DFT results

formula & space group & case & experimental value & functional & bulk modulus [GPa] \\
\hline
Ni3PtCo3Cu & P-4m2, tetragonal & - & - & MACE-MPA-0 (machine-learned potential) & 202 \\
SnSi7 & Pm & - & - & DFT (PBE) & 78 \\
Sn4Ge2Se3Te3 & P2/m, monoclinic & - & - & DFT (LDA) & 56 \\
Cu2NiCo2 & Imm2, orthorhombic & - & - & MACE-MPA-0 (machine-learned potential) & 174 \\
NaCl-type gallium arsenide & - & - & GaAs (zincblende, F-43m): bulk modulus = 77 GPa & DFT (r2SCAN) & 84 \\
hexagonal cadmium telluride & - & wurtzite-type initial configuration & CdTe (cubic, F-43m): bulk modulus = 42.4 GPa (298 K) & bond-order (force field) & 37 \\
LiScO2 & P41212 & - & - & rigid-ion Morse (force field) & 79 \\
CdPbI4 & P3m1, trigonal & - & - & r2SCAN+rVV10 & 16 \\
Cd2C & Fm-3m, cubic & - & - & DFT (PBEsol) & 100 \\
Zr3PtS8 & R-3m & - & - & PET-MAD-S 1.6 (machine-learned potential) & 42 \\
Pb3SnSe4 & P4/mmm & - & - & GFN1-xTB (tight binding) & 98 \\
cubic perovskite NbSrO3 & Pm-3m, cubic & - & - & DFT (PBEsol) & 190 \\
Ga3As2Sb & I-4m2 & on the lattice of Al3As2Sb & - & DFT (LDA) & 63 \\
lanthanum monoselenide & Fm-3m, cubic & lattice fixed to that of LaTe & unstrained LaSe (Fm-3m): bulk modulus = 74 GPa (powder, synchrotron X-ray diffraction in a diamond anvil cell) & DFT (PBEsol) & 30 \\
Ti2ZrNb2N5 & Cm, monoclinic & - & - & PET-OMat-S (machine-learned potential) & 262 \\
SnGe2O6 & C222, orthorhombic & lattice fixed to that of Ti2SnO6 & - & DFT (PBEsol) & 56 \\
NbCaO2S & P4/mmm, tetragonal & - & - & DFT (LDA) & 151 \\
germanium & - & - & bulk modulus = 74.9 GPa (298 K) & DFT (PBE) & 60 \\
rock salt yttrium antimonide & - & - & bulk modulus = 66 GPa (NaCl type) & DFT (PBE) & 61 \\
gallium antimonide & P63mc, hexagonal & lattice fixed to that of InSb & unstrained GaSb (F-43m): bulk modulus = 56 GPa (polycrystal, 298 K) & DFT (PBE) & 14 \\
MoZrN2 & P-6m2, hexagonal & - & - & MACE-MPA-0 (machine-learned potential) & 269 \\
zinc tin nitride & Ima2, orthorhombic & - & - & PET-OMat-S+D3(BJ) (machine-learned potential) & 137 \\
PbCdSe2 & Pmn21 & - & - & PET-MAD-S 1.6 (machine-learned potential) & 19 \\
YPd3Ge & P4mm & - & - & DFT (PBE) & 97 \\